Simulation summary

HSE06 hybrid DFT run on K3H(CO3) (R-3c) finished: computed E_gap = 5.66 eV
HSE06 hybrid DFT run on chalcopyrite AgAlSe2 (I-42d) finished: computed E_gap = 2.32 eV [measured: band gap 2.55 eV]